Computed values

In the lab, NpN (Fm-3m) shows an ordered moment of 1.4 μB (for Np).
Task: estimate the HISS result for NpN [Fm-3m] (remark: doubtful: the cells may be in different spin or electronic states, so their differences needn't come from the stated change).
Answer: largest local spin magnetic moment μ_spin 2.812 μB

Q: What does DFT-PBEsol give for InSn5O3F3Br3 [P1] (close pair)?
A: The lattice constant a is 8.061 angstrom, the lattice parameter b is 9.107 angstrom, the unit cell dimension c is 8.748 angstrom and the closest separation of the In atom pair is 3.569 angstrom.

Task: estimate the DFT-r2SCAN result for the (100) surface plane of Cd2OSe [Cmc2_1] (film thickness 7.5 Å).
Answer: calculated band gap E_g 1.6 eV

Task: estimate the DFT-PBEsol result for a neutral B vacancy in Ca3Ir2B [C2/c] (24-atom cell, from the pure elements).
Answer: defect formation enthalpy ΔH_f 1.3 eV

Q: What does SG4 give for a scandium atom occupying a hafnium lattice site (Sc_Hf) in ordered Hf0.5Ti0.5As0.5P0.5 [P-6m2] (1 out of 8) (remark: doubtful: it includes the strain energy of another functional's geometry)?
A: The substitutional energy is -0.2 eV.

Measurements on Li2S (Fm-3m) find a volume of 15.62 Å³/atom (diffraction).
Task: estimate the SevenNet-l3i5 (machine-learned potential) result for antifluorite Li2S.
Answer: volume per atom 16 Å3/atom

Task: estimate the DFT-r2SCAN result for a silver atom occupying a cadmium lattice site (Ag_Cd) in CdIn2O4 [I4_1/amd] (1 out of 4).
Answer: lattice constant a 6.513 angstrom, unit cell dimension c 9.199 angstrom, ⟨d⟩ from the doped site to its 4 NNs 2.223 angstrom and ΔV/V (per-atom volumes) 0.197 %

Q: What does DFT-r2SCAN give for the (010) surface plane of Mn6SiV5 [Cmmm] (film thickness 6.0 Å) (remark: doubtful)?
A: The DOS near E_F (about ±0.2 eV) is 0.743 states/eV per atom, the near-E_F spin polarization is -26.86 % and the largest local spin magnetic moment μ_spin is 3.429 μB.